Simulation summary

Formula & Space group & Case & Theory & Result & experiment \\
\hline
tetragonal ZnNi & - & - & r²SCAN & electron-phonon resistivity at 300 K 3.8 μΩ-cm & - \\
La$_{4}$Te$_{3}$I$_{2}$ & P$\bar{3}$m1, #164 & - & r2SCAN, from the Fermi surface & average plasma frequency (r2SCAN) 2.88 eV & - \\
IrW$_{2}$B$_{6}$ & Cmcm, #63 & - & r²SCAN & TDDFT reflectance at 58.4 nm 44.4 %; TDDFT reflectance at 30.4 nm 0.87 %; 1/α at 58.4 nm (TDDFT) 5.8 nm; 1/α at 30.4 nm (TDDFT) 20.9 nm & - \\
RhSbTe & P213 & temperature: 600, bands: hse06, carriers: electrons, doping: 19 & strained cells' levels (r2SCAN, without spin-orbit coupling) & conduction-band deformation potential 2.4 eV & - \\
germanium(IV) sulfate & C2/c, #15 & - & r2SCAN+rVV10 & shear modulus G 13 GPa; Young's modulus 31 GPa & - \\
SnGe$_{4}$Si$_{2}$ & P$\bar{1}$, #2 & - & r²SCAN & heat of formation 0.05 eV/atom & - \\
K2AgAu2 & Immm & wavelength: 633, thickness: 10 & PBEsol, for the best-conducting or the mean polarisation & ħω_p of the lowest plasmon (most conductive polarisation or polarisation average) 6.43 eV & - \\
ReNdCs$_{2}$N$_{4}$ & Pmn2$_{1}$, #31 & - & r²SCAN & heat of formation -0.78 eV/atom & - \\
calcium gallate & P2$_{1}$/m, #11 & carriers: electrons & a model fitted to full electron-phonon transport (PBEsol, on bands fitted to HSE06's) & optimal orientation-averaged n-type S²σ from a model fitted to full e-ph matrix elements 3.9 μW/(cm K²) & - \\
BeZnTe$_{2}$ & I$\bar{4}$2d, #122 & temperature: 300, mass of: Zn, mass: 9.0 & Boltzmann equation in r2SCAN, with Zn's mass set to 9 & Tr(κ$_{ph}$)/3 at T = 300 K from the phonon Boltzmann equation at the r2SCAN level, with one atomic species assigned a different mass 33.78 W/(m·K); largest eigenvalue of κ$_{lat}$ (r2SCAN, phonon BTE, T = 300 K, one element's mass altered) 34.71 W/(m·K); lowest directional κ$_{L}$ at 300 K (r2SCAN, phonon BTE, mass of one element altered) 31.91 W/(m·K); lattice thermal conductivity anisotropy κ$_{max}$/κ$_{min}$ at 300 K with one element's mass changed (BTE, r2SCAN) 1.09; isotopically pure average lattice thermal conductivity at 300 K (r2SCAN, BTE, one element's mass changed) 41.48 W/(m·K); mean fractional linewidth ⟨Γ/ω⟩ at T = 300 K from the phonon BTE (r2SCAN, one element assigned a different mass) 0.55 % & - \\
Mg2HgZn2Se5 & I-4m2 & - & r2SCAN+rVV10 & ρ$_{calc}$ 5.13 g/cm^3; energy relative to competing phases 27 meV/atom; atomization energy per atom 3.06 eV/atom & - \\
NiCo$_{3}$Fe$_{8}$ (11$\bar{2}$0) & P$\bar{3}$m1, #164 & - & r²SCAN & specific surface energy 2.55 J/m² & - \\
GaZr$_{2}$ & I4/mcm, #140 & - & r²SCAN & heat of formation -0.53 eV/atom & formation enthalpy -160.2 kJ/mol (powder, high-temperature direct synthesis calorimetry) \\
magnesium nitride & R$\bar{3}$c, #167 & - & DD-r2SCANH & E$_{g}$^dir − E$_{g}$ (DD-r2SCANH) 0.00 eV & - \\
magnesium antimonide & C2/m, #12 & - & HSE06 & theoretical direct gap E$_{g}$^dir 1.39 eV & - \\
HfSc$_{3}$N$_{4}$ & Pm$\bar{3}$m, #221 & - & r²SCAN & heat of formation -2.19 eV/atom & - \\
YSm$_{5}$N$_{4}$ & R$\bar{3}$m, #166 & - & r²SCAN & volume per atom 20.0 Å³ per atom & - \\
IrFe$_{3}$LaSb$_{12}$ (4$\bar{3}$$\bar{1}$1) & R$\bar{3}$, #148 & ISPIN = 1 & r²SCAN & specific surface energy 1.14 J/m² & - \\
SnBiSbO$_{6}$ (10$\bar{1}$1) & P312, #149 & - & r²SCAN & specific surface energy 0.94 J/m² & - \\
ordered Sr$_{0.5}$Ca$_{0.5}$Ga$_{2}$I$_{4}$ & I$\bar{4}$, #82 & - & r²SCAN & volume per atom 37.2 Å³ per atom & - \\
NiNa$_{4}$O$_{3}$ & Cc, #9 & - & r2SCAN+U & theoretical direct gap E$_{g}$^dir 2.03 eV & - \\
InNaTe$_{2}$ & I$\bar{4}$2d, #122 & temperature: 300, bands: hse06, carriers: electrons, doping: 19 & strained cells' stresses (r2SCAN+rVV10) & longitudinal elastic stiffness given to AMSET 27 GPa & - \\
InRu$_{3}$CoSc$_{3}$ (02$\bar{2}$1) & R$\bar{3}$m, #166 & - & r²SCAN & specific surface energy 2.04 J/m² & - \\
Mo$_{2}$Ti$_{2}$C$_{3}$ (10$\bar{1}$7) & R$\bar{3}$m, #166 & - & r²SCAN & specific surface energy 1.83 J/m² & - \\
Ca2PbH & P4/nmm & - & LDA & theoretical bandgap 0.00 eV & - \\
lithium strontium phosphate (10$\bar{1}$0) & P31c, #159 & - & r²SCAN & specific surface energy 1.56 J/m² & - \\
pyrite-type NiS2 & Pa-3 & - & r²SCAN & maximum magnetic moment on an individual atom 1.31 μB; μ$_{0M}$ 0.00 T; min(E$_{non}$-FM) − E$_{FM}$ -90 meV per magnetic atom & ordered moment 1.17 μB (for Ni) \\
HfMgTeO$_{6}$ & P312, #149 & temperature: 300 & Boltzmann equation in r2SCAN & r2SCAN direction-averaged lattice thermal conductivity κ$_{L}$ at 300 K 16.4 W/(m·K); 300 K lattice thermal conductivity (LTC) in the lowest-κ direction from r2SCAN Boltzmann transport calculations 14.96 W/(m·K); ratio of largest to smallest principal lattice thermal conductivity at 300 K from the phonon Boltzmann equation at the r²SCAN level 1.29; average relative linewidth ⟨Γ/ω⟩ at 300 K from the r2SCAN phonon Boltzmann equation 0.82 %; coherence fraction κ$_{C}$/(κ$_{P}$ + κ$_{C}$) at 300 K from r2SCAN BTE calculations 1.11 % & - \\
InTlRh$_{2}$Nb$_{2}$Li$_{2}$ & P$\bar{4}$m2, #115 & - & HSE06 & theoretical direct gap E$_{g}$^dir 1.42 eV; theoretical band gap with SOC 1.09 eV & - \\
IrRhTiHfLi$_{2}$GeSi & R3m, #160 & temperature: 300 & Boltzmann equation in PET-OMat, on a structure that the potential relaxed and DFT didn't & mean LTC at 300 K (phonon Boltzmann equation, machine-learned force field) 8.97 W/(m·K); largest principal value of the lattice thermal conductivity tensor at 300 K (machine learning interatomic potential, phonon BTE) 10.21 W/(m·K); smallest eigenvalue of κ$_{lat}$ (ML potential, phonon BTE, T = 300 K) 6.48 W/(m·K); anisotropy factor κ$_{lat}$(max)/κ$_{lat}$(min) at T = 300 K from the BTE with MLIP force constants 1.57; average isotopically pure lattice thermal conductivity at 300 K (BTE, machine-learning potential) 9.16 W/(m·K); average fractional linewidth Γ/ω at T = 300 K from the phonon BTE with an ML potential 0.59 % & - \\
Zn$_{5}$Ba$_{2}$O$_{7}$ & Cmc2$_{1}$, #36 & - & r²SCAN & lowest principal piezoelectric d coefficient (E ∥ polar axis) -26.2 pC/N; maximum thickness-shear electromechanical coupling coefficient k² 47.6 %; maximum e$_{31}$,f 3.67 C/m2; largest ratio of the squared effective piezoelectric coefficient e$_{31}$,f to the absolute permittivity 63.8 GPa & - \\
cobalt digermanide & Fm$\bar{3}$m, #225 & - & r²SCAN & ρ$_{calc}$ 7.72 g/cm^3; energy relative to competing phases 62 meV/atom; atomization energy per atom 4.16 eV/atom; total DOS at the Fermi energy 0.42 per eV per atom & CoGe2 (face-centered orthorhombic): density 7.5 g/cm³ \\